First-principles data

PBE gives Pb2SSe (C2/m) (+1% biaxial strain in the (001) plane) a theoretical lowest direct band-gap energy E$_{dir}$ of 0.299 eV. Experimentally, unstrained PbS0.5Se0.5 (alloy, Fm-3m) has a band gap of 0.33 eV (300 K). PW91+U predicts that KScSn$_{2}$O$_{6}$ (Amm2) has a theoretical lowest direct band-gap energy E$_{dir}$ of 2.145 eV. r2SCAN predicts that Ba3In2O6 (I4/mmm) (-2.4% biaxial strain in the (100) plane) has a theoretical lowest direct band-gap energy E$_{dir}$ of 1.910 eV. PBEsol predicts that In2AlP3 (P3m1) has a theoretical lowest direct band-gap energy E$_{dir}$ of 1.165 eV. WC predicts that InGa$_{2}$N$_{3}$ (P3m1) has a theoretical lowest direct band-gap energy E$_{dir}$ of 0.473 eV. LDA predicts that Ag2GaAlO4 (P-6m2) (+1.6% biaxial strain in the (10-10) plane) has a theoretical lowest direct band-gap energy E$_{dir}$ of 1.593 eV. LDA predicts that WSSe (P$\bar{3}$m1) (uniaxial strain ε = +2.4% along [1$\bar{1}$00]) has a theoretical lowest direct band-gap energy E$_{dir}$ of 1.567 eV. Experimentally, WSSe (alloy, P63/mmc) has an optical gap of 1.77 eV (1 layer, micro-photoluminescence peak). MS2 predicts that cubic Na3SbSe4 (I-43m) (+2.4% biaxial strain in the (001) plane) has a theoretical lowest direct band-gap energy E$_{dir}$ of 1.447 eV. r2SCAN gives Ag$_{3}$SnP$_{7}$ (P2$_{1}$/m) ((001) plane strained biaxially by +2%) a theoretical lowest direct band-gap energy E$_{dir}$ of 0.882 eV. PBE0@PBE gives γ-TeO2 (P212121) (+1% biaxial strain in the (100) plane) a theoretical lowest direct band-gap energy E$_{dir}$ of 5.078 eV. Experiment gives unstrained TeO2 (alpha-TeO2 (paratellurite), P41212) a smallest direct gap of 3.79 eV (powder, diffuse reflectance spectroscopy). RPBE predicts that ordered Cd$_{0.75}$Zn$_{0.25}$Se (Cm) has a theoretical lowest direct band-gap energy E$_{dir}$ of 0.877 eV. PBE predicts that Hf2TiO6 (P-3m1) has a theoretical lowest direct band-gap energy E$_{dir}$ of 2.008 eV.